First-principles data

- ZrZn₂Ge₂ [Cmcm, No. 63]: r2SCAN+rVV10 energy of formation -0.38 eV/atom
- Rb₂InGe₄As₇ [P2₁/m, No. 11]: r2SCAN+rVV10 energy of formation -0.29 eV/atom
- L21 AgAuZn₂: r2SCAN meta-GGA energy of formation -0.16 eV/atom
- HfSiAs [P4/nmm, No. 129]: r2SCAN+rVV10 energy of formation -0.78 eV/atom
- CuCd₂BSe₄ [I4̄, No. 82]: HSE06 hybrid DFT energy of formation -0.46 eV/atom
- Ag₂Al₂Te₃S [C2, No. 5]: r2SCAN+rVV10 energy of formation -0.50 eV/atom
- Li₂C₂ [Immm, No. 71]: r2SCAN+rVV10 energy of formation -0.07 eV/atom; vs experiment: formation enthalpy -59.4 kJ/mol (give or take 0.022, at 298 K, from the heat of hydrolysis)
- Ba₉In₄ [I4/m, No. 87]: r2SCAN meta-GGA energy of formation -0.40 eV/atom
- Ag₂CdSiSe₃S [P1, No. 1]: r2SCAN meta-GGA energy of formation -0.48 eV/atom
- CsK(ClO₄)₂ [P2₁/m, No. 11]: r2SCANh energy of formation -0.72 eV/atom
- YPdAg [Pnma]: r2SCAN+rVV10 energy of formation -0.63 eV/atom
- BaRh [Cmcm, No. 63]: r2SCAN+rVV10 energy of formation -0.18 eV/atom
- Cu5V2O10 [P21/c]: r2SCANh energy of formation -1.53 eV/atom
- Ca₂BiF [P2₁/c, No. 14]: r2SCAN meta-GGA energy of formation -2.25 eV/atom
- CoTi₂O₂(PO₄)₂ [P2₁/c, No. 14]: r2SCAN+U energy of formation -2.72 eV/atom
- Ti6SnSb [Pm-3]: GGA-PBEsol energy of formation -0.38 eV/atom